spinel HgCr2Se4: calculated and measured properties

Net moment. Calculations give 0.857 μB/atom with optB88-vdW, 0.857 μB/atom with PBE+U, 0.857 μB/atom with PBE, 0.851 μB/atom with LDA, 0.857 μB/atom with PBE0, 0.857 μB/atom with vdW-DF-cx, 0.857 μB/atom with HSEsol, 0.856 μB/atom with PBEsol, 0.856 μB/atom with AM05, 0.857 μB/atom with r2SCAN+rVV10, 0.857 μB/atom with HSE06, 0.857 μB/atom with RPBE, 0.857 μB/atom with r2SCAN and 0.857 μB/atom with SCAN. Measurements give 0.806 μB (saturation moment per atom, spinel).

Lattice constant a. Calculations give 10.78 Å with MS2, 10.8 Å with r2SCAN0, 10.83 Å with r2SCAN, 11 Å with BEEF-vdW, 10.89 Å with PBE, 11.01 Å with LAK, 10.81 Å with optB86b-vdW, 10.88 Å with optB88-vdW, 10.82 Å with HSE06, 10.7 Å with HSEsol, 10.69 Å with PBEsol, 10.71 Å with OFR2, 10.82 Å with PBE0 and 10.57 Å with LDA. In the lab it is 10.737 Å (cubic spinel, 300 K, X-ray diffraction), 10.753 Å (spinel, 298 K), 10.743 Å (spinel) and 10.725 Å (spinel).

Bulk modulus. Calculations give 72 GPa with r2SCAN. Measurements give 77.7 GPa (powder, high-pressure equation of state).

Debye temperature. Calculations give 227 K with PBE, 218 K with optB86b-vdW, 225 K with revPBE, 227 K with PBEsol, 217 K with rVV10, 228 K with AM05, 259 K with r2SCAN0, 212 K with vdW-DF2, 225 K with RPBE, 253 K with PBE0, 253 K with HSE06, 218 K with optB88-vdW, 240 K with r2SCAN and 229 K with LDA. Measurements give 540 K (spinel, high temperature range).

Band gap. Calculations give 1.06 eV with PBE0, 0.00 eV with vdW-DF3-opt2, 0.00 eV with BEEF-vdW, 0.00 eV with rVV10, 0.00 eV with PBE, 0.45 eV with HSE06, 0.00 eV with LDA, 0.00 eV with vdW-DF2, 0.00 eV with optB86b-vdW, 1.37 eV with r2SCAN0, 0.00 eV with revTPSS, 0.00 eV with r2SCAN, 0.00 eV with PBEsol and 0.00 eV with AM05. Measurements give 0.27 eV (4.2 K, optical absorption edge at liquid helium temperature) and 0.8 eV (295 K, optical absorption edge).